{"formula": "RbLiBr2", "sg": "P4/nmm", "case": "(001) surface, 9.6 Å film", "xc": "WC", "electron affinity [eV]": 1.77}
{"formula": "iron tetraphosphide", "case": "(110)-cut slab, ca. 9 Å thick, outermost phosphorus exchanged for antimony", "xc": "DFT-LDA", "electron affinity [eV]": 4.14}
{"formula": "Ni2MgO4", "sg": "Cmcm", "case": "point defect Co_Ni, 1 in every 12 substituted", "xc": "HSE", "density of states within about 0.4 eV of the Fermi level [states/eV per atom]": 0.051, "spin polarisation near the Fermi level [%]": 100, "net spin moment of the cell [μB]": 11, "largest spin moment on one atom [μB]": 1.503}
{"formula": "Th3P4-type Th3Sb4", "case": "point defect H_i (q = 0), supercell size: 28 atoms, chemical potential limit: Sb-rich", "xc": "PET-OMat-S (machine-learned potential)", "formation energy [eV]": 0.43}
{"formula": "AgGa2Se4", "sg": "I-4", "case": "Cd substituting for Ga (site 2 of 2), 1 in 10", "xc": "HSE", "remark": "doubtful: it relaxed to a cell whose proportions differ from the given one's by over 8%", "density of states within about 0.4 eV of the Fermi level [states/eV per atom]": 0.400}
{"formula": "BaScAuTe3", "sg": "P21/m", "case": "(001) surface, 9.6 Å film", "xc": "DFT-LDA", "ionization energy [eV]": 4.98}
{"formula": "CoNbP", "sg": "Pnma", "case": "(010) face, 3.6 Å thin film", "xc": "mBEEF", "work function [eV]": 4.47}
{"formula": "Sc3CoAg2", "sg": "Cmmm", "xc": "SevenNet-0 (machine-learned potential)", "volume [Å³/atom]": 18.7}
{"formula": "Rh3Mn2Ge", "sg": "Cmmm", "case": "(010) face, 6.4 Å thin film", "xc": "GGA-PBEsol", "work function [eV]": 4.75}
{"formula": "RuTi3", "sg": "Immm", "case": "(010) face, 8.9 Å thin film", "xc": "GGA-PBEsol", "work function [eV]": 4.54}
{"formula": "ZrMgSi2O7", "sg": "C2", "case": "point defect V_Si (q = 0), 33-atom host supercell", "xc": "GGA-PBEsol", "net spin moment of the cell [μB]": 4, "largest spin moment on one atom [μB]": 0.663}
{"formula": "Cu2MnTeO6", "sg": "R3", "case": "point defect V_Cu (q = 0) (3-fold site), pure-element reservoirs, 40-atom supercell", "xc": "N12", "remark": "doubtful: it includes the strain energy of another functional's geometry", "formation energy [eV]": -2.50}
{"formula": "SrH4N2", "sg": "Fddd", "case": "point defect Lu_Sr, 1 in every 4 substituted", "xc": "DD-RSH-CAM", "remark": "doubtful", "net spin moment of the cell [μB]": 0.250, "largest spin moment on one atom [μB]": 0.006}
{"formula": "ordered Mg0.4Zn0.6Se", "sg": "I-4m2", "case": "(100) face, 4.1 Å thin film", "xc": "HISS", "ionization energy [eV]": 7.02}
{"formula": "IrV3Zr2", "sg": "R-3m", "xc": "r²SCAN+SOC", "volume [Å³/atom]": 16.5}
{"formula": "MgCd4Zn3S8", "sg": "P3m1", "case": "As substituting for S (site 5 of 8), 1 in 24", "xc": "r²SCAN", "remark": "doubtful: the moment doesn't fit the electron count, so bands are partly filled on this k-mesh", "net spin moment of the cell [μB]": 0.752, "largest spin moment on one atom [μB]": 0.206}
{"formula": "Sr3Sc4O9", "sg": "R3", "case": "K substituting for Sr (site 3 of 3), 1 in 6", "xc": "TM", "net spin moment of the cell [μB]": 0.998, "largest spin moment on one atom [μB]": 0.194}
{"formula": "AlAuTa", "sg": "P4/nmm", "case": "(001) face, 8.7 Å thin film", "xc": "HSE12s", "density of states within about 0.2 eV of the Fermi level [states/eV per atom]": 0.382}
{"formula": "ScYSe2", "sg": "P-3m1", "case": "(11-20) face, 9.5 Å thin film", "xc": "HSE", "calculated band gap [eV]": 0.00}
{"formula": "AgCuS", "sg": "Cmcm", "case": "Se substituting for S, 1 in 8", "observed": "undoped AgCuS (room-temperature orthorhombic (beta), Cmc21): band gap = 0.9 eV (optical diffuse reflectance)", "xc": "rMS-RPBEl", "calculated widest gap near the Fermi level [eV]": 0.367, "calculated gap between filled and empty levels [eV]": 0.367}
{"formula": "TaYN2O", "sg": "Pmc2_1", "case": "point defect V_Y (q = 0), 40-atom host supercell", "xc": "DFT-LDA", "remark": "doubtful: the moment doesn't fit the electron count, so bands are partly filled on this k-mesh", "net spin moment of the cell [μB]": 1.89, "largest spin moment on one atom [μB]": 0.328}
{"formula": "TiSnSe4", "sg": "P-1", "case": "Hf substituting for Sn, 1 in 4", "xc": "optB86b-vdW", "remark": "doubtful: the cells may differ in a second way, such as a distortion that only some of them made, so their differences needn't come from the stated change", "density of states within about 0.4 eV of the Fermi level [states/eV per atom]": 0.324}
{"formula": "CrAsTe", "sg": "Pca21", "case": "(100) surface, 12.6 Å film", "xc": "HSE", "mean distance to the nearest neighbour [Å]": 2.549, "distance between the film's outermost nuclei [Å]": 11.16, "shortest distance between two atoms [Å]": 2.471}
{"formula": "Ni2Mo", "sg": "Cmcm", "case": "(001) face, 8.3 Å thin film", "xc": "MS1", "remark": "doubtful: it includes the strain energy of another functional's geometry", "surface energy [J/m2]": 2.49}